First-principles data

AgAu3Hg4S4 [P-1], (100) plane strained biaxially by +3% | DFT-r2SCAN | volume: 25.6 A^3/atom
AuPd3 [Cmmm], at 1.5 GPa | OFR2 | volume: 15.1 A^3/atom
Zr2TiGe6 [C222] | DFT-PBEsol | volume: 17.0 A^3/atom
Sc2HfZr3Zn6 [I4mm], (001) plane strained biaxially by +2% | DFT-r2SCAN | volume: 18.5 A^3/atom
Co3CuAl4 [P2/m], +1.2% uniaxial strain along [001] | DFT-r2SCAN | volume: 11.9 A^3/atom
ordered AlAs0.5Sb0.5 [R3m] | DFT-PBEsol | volume: 26.0 A^3/atom
Zn2Cd2S2SeTe [Amm2] | DFT (LDA) | volume: 24.3 A^3/atom
In2Ga3Al3As8 [P3m1], -2.4% biaxial strain in the (10-10) plane | DFT-PBEsol | volume: 23.5 A^3/atom
Ge2Sn3C3 [Pm], under uniaxial strain of -0.75% in the [100] direction | DFT-PBEsol | volume: 17.6 A^3/atom
silver aluminum sulfide [P3m1], under uniaxial strain of +1% in the [11-20] direction | DFT-PBEsol | volume: 18.0 A^3/atom [measured: unstrained AgAlS2 (P3m1): volume = 18.14 Å³/atom (diffraction)]
Mg2InSbO6 [R3], -2% uniaxial strain along [0001] | DFT-HSE06 | volume: 11.1 A^3/atom
VSn3S6Se2 [C2] | DFT-PBEsol | volume: 23.0 A^3/atom
CaTiGe2O7 [C2], (001) plane strained biaxially by -1% | DFT-PBEsol | volume: 12.2 A^3/atom
NbSn2S6 [C2/m] | r²SCAN+D3(BJ) | volume: 22.2 A^3/atom
MoNi7 [P-6m2], (0001) plane strained biaxially by +1% | DFT-PBEsol | volume: 11.1 A^3/atom
La3GeS2 [C2/c] | DFT-r2SCAN | volume: 27.4 A^3/atom
Mg7FeO8 [P4/mmm] | DFT-r2SCAN | volume: 9.3 A^3/atom
tungsten trisulfide [Pm-3m], under uniaxial strain of -0.5% in the [111] direction | GFN1-xTB (tight binding) (remark: doubtful: the k-mesh, or the interpolation on it, may be too coarse) | volume: 25.4 A^3/atom
Au3InBi [P3m1], (0001) plane strained biaxially by +1% | DFT-PBEsol | volume: 22.6 A^3/atom
Sc3Au2Ag [P4/mmm] | r²SCAN+rVV10 | volume: 19.4 A^3/atom
CuHg2InS4 [Cm] | AM05 | volume: 23.5 A^3/atom
K3SF [Pm-3m] | DFT-HSE06 | volume: 25.8 A^3/atom
C2H6Cl2SO [P2_1], external pressure of 4 GPa | r²SCAN+D3(BJ) | volume: 10.4 A^3/atom
Cu3AlGa2Te6 [Cm], Cm site ordering, fraction of unlike pairs = 33% | DFT-r2SCAN | volume: 27.6 A^3/atom